Calculated properties

fergusonite LaNbO4 | r²SCAN+rVV10 | cohesive energy: 7.20 eV per atom
CuCd(SeO3)2 (space group P21/c) | PBE+D3 | volume: 14.4 Å³ per atom; vs experiment: volume = 14.13 Å³/atom (293 K, diffraction)